Calculated properties

| Formula | Space group | Case | Method | Atomic volume [Å³ per atom] | experimental value |
|---|---|---|---|---|---|
| BaCaO8S2 | R-3, no. 148 | - | GGA-PBEsol | 13.7 | - |
| CdAl2Se4 | P-42m | - | GGA-PBEsol | 25.2 | CdAl2Se4 (I-4): volume = 25.20 Å³/atom (diffraction) |
| Ta2RuAl3 intermetallic | R-3m, no. 166 | - | PET-OMAD-S (machine-learned potential) | 15.1 | - |
| Ca2NiPtGa intermetallic | Imm2, no. 44 | under an applied pressure of 6 GPa | MACE-MPA-0 (machine-learned potential) | 19.0 | - |
| InPbS3 | P-31m | - | r²SCAN+D3(BJ) | 27.7 | - |
| GeLi2Se4Zn | Pc, no. 7 | - | PET-MAD-S 1.6 (machine-learned potential) | 23.5 | volume = 23.15 Å³/atom (296 K, diffraction) |
| Cs2TaOCl5 | I4mm | - | GGA-PBEsol | 29.3 | - |
| TiNbAlN | P-6m2 | - | PET-MAD-S 1.6 (machine-learned potential) | 13.6 | - |
| ClO6PtRb | P312, no. 149 | +1% strain applied along the [0001] axis | SevenNet-0 (machine-learned potential) | 15.5 | - |
| BeZnSn2As4 (beryllium zinc tin arsenide) | I-42m, no. 121 | - | r²SCAN | 23.7 | - |
| MoWS6 (molybdenum tungsten sulfide) | C2/m, no. 12 | - | r²SCAN | 19.3 | - |
| In3AlO6 (indium aluminum oxide) | P-6m2, no. 187 | -0.8% strain applied along the [11-20] axis | MACE-MPA-0 (machine-learned potential) | 12.7 | - |
| AlB2-type titanium diboride | P6/mmm, no. 191 | - | PET-OMAD-S (machine-learned potential) | 8.4 | volume = 8.55 Å³/atom (diffraction) |
| cadmium diarsenide | I4122, no. 98 | - | SCAN | 25.2 | - |
| In2B3AsBi4 | R3m | - | GGA-PBEsol | 23.8 | - |
| As2In5PSb2 | C2/m, no. 12 | - | HISS | 24.3 | - |